DFT results

* InAlPAs in Pmm2, #25: DFT (PBEsol) atomic volume 24.0 Å3/atom
* cadmium oxide (CdO) in F-43m, #216, -1.5% equibiaxial strain in (001): DFT-LDA atomic volume 15.8 Å3/atom [observed: unstrained CdO (Fm-3m): volume = 12.95 Å³/atom (diffraction)]
* Cu6Sb3As in R-3m: r2SCAN meta-GGA atomic volume 19.9 Å3/atom
* magnesium oxide (MgO) in Fm-3m, #225: DFT-LDA atomic volume 9.0 Å3/atom [observed: volume = 9.34 Å³/atom (296 K, diffraction)]
* MgNd5Mn2Al2 in Cmcm, #63: DFT (PBE) atomic volume 26.4 Å3/atom
* SnZn3Se4 in P4/mmm, #123: DFT (PBE) atomic volume 21.5 Å3/atom
* RuCo2NiSi8 in C2/m, #12, +1% equibiaxial strain in (100): PET-OMat-S (machine-learned potential) atomic volume 13.7 Å3/atom
* hexagonal close-packed palladium: rSCAN atomic volume 15.0 Å3/atom [observed: Pd (Fm-3m): volume = 14.75 Å³/atom (diffraction)]
* ZrSi2N4 in I-42d: DFT (PBE) atomic volume 10.7 Å3/atom
* Pb2Ti2P3F3 in Pmmm, -4.5% biaxial strain in the (001) plane: DFT-LDA atomic volume 16.0 Å3/atom
* CsGaF4 in I-4m2: revPBE atomic volume 23.8 Å3/atom
* AuFeSe2 in Amm2, #38: DFT (PBE) atomic volume 23.8 Å3/atom
* NbWS3Te in P3m1, -3% biaxial strain in the (0001) plane: PBE+D3(BJ) atomic volume 18.4 Å3/atom
* In3Al3N4As2 in P3m1, #156, +0.75% equibiaxial strain in (0001): r2SCAN meta-GGA atomic volume 17.0 Å3/atom
* niobium pentoxide (Nb2O5) in Pmmn, #59, +2.25% equibiaxial strain in (010): SevenNet-0+D3(BJ) (machine-learned potential) atomic volume 14.9 Å3/atom [observed: unstrained Nb2O5 (C2/c): volume = 11.91 Å³/atom (diffraction)]
* NaLiCrO4 in Cmcm, #63: PET-OMat-S (machine-learned potential) atomic volume 13.0 Å3/atom